First-principles data

At the DFT (r2SCAN) level, the (11-2) facet of monoclinic lanthanum borate shows a surface energy of 0.8 J/m2.
At the DFT (r2SCAN) level, WC-type vanadium mononitride [P-6m2] shows a tensile strain at the peak stress of 32 % and an ideal tensile strength along c of 132.9 GPa.
At the DFT (r2SCAN) level, orthorhombic Ni5Al3 [Cmmm] shows a shear modulus of 86 GPa and a Young's modulus of 223 GPa. In experiments on it, the Young's modulus is 196 GPa.
At the DFT (r2SCAN) level, monoclinic Ag5V12O32 [Cm] (remark: the magnetic order is undecided) shows a net magnetic moment of 0.0 μB/atom.
According to DFT (r2SCAN), the (11-21) facet of hexagonal ZrNiGa [P-62m] (without spin polarization) has a surface energy of 1.9 J/m2.
According to DFT (r2SCAN), hexagonal Na3Sr3GaAs4 [P6_3mc] has a volume of 27 Å³/atom. When Na3Sr3GaAs4 (P63mc) is measured, the volume is 27.33 Å³/atom (diffraction).
At the hybrid DFT (HSE06) level, LaBi2O4Br [P4/mmm] shows a theoretical band gap of 2.1 eV.
According to G0W0 from HSE06, 3R-cuprous ferrite has a least direct gap within one spin by G0W0 from HSE06 of 1.95 eV, a splitting of the conduction edge between the spins by G0W0 from HSE06 of 0.00 eV, a band gap by G0W0 from HSE06 of 1.76 eV and a splitting of the valence edge between the spins by G0W0 from HSE06 of 0.00 eV. When CuFeO2 (R-3m) is measured, the band gap is 1.5 eV (delafossite, indirect, approximate).
At the DFT (r2SCAN) level, K3Sb [P63/mmc] shows a density of 2.31 g/cm³, an energy above competing phases of -72 meV/atom and a cohesive energy of 1.83 eV/atom. Experiment gives K3Sb (P63/mmc) a density of 2.35 g/cm³ (hexagonal, calculated from crystal structure).
At the DFT (r2SCAN) level, the (121) facet of tetragonal Ni4Ir [I4/m] shows a work function of 5.1 eV.
At the derived from diffusion Monte Carlo on cohesion (with LDA's fixed nodes) and from the RPA on formation and cohesion (on r²SCAN's orbitals) level, orthorhombic MgSiO3 (magnesium metasilicate) [Pbcn] shows a shortfall of the RPA's cohesive energy of 0.30 eV per atom.
According to AFQMC on cohesion (against r²SCAN), stannite CuZn2GaSe4 [I-42m] has a correction by AFQMC to the cohesive energy of 0.05 eV per atom.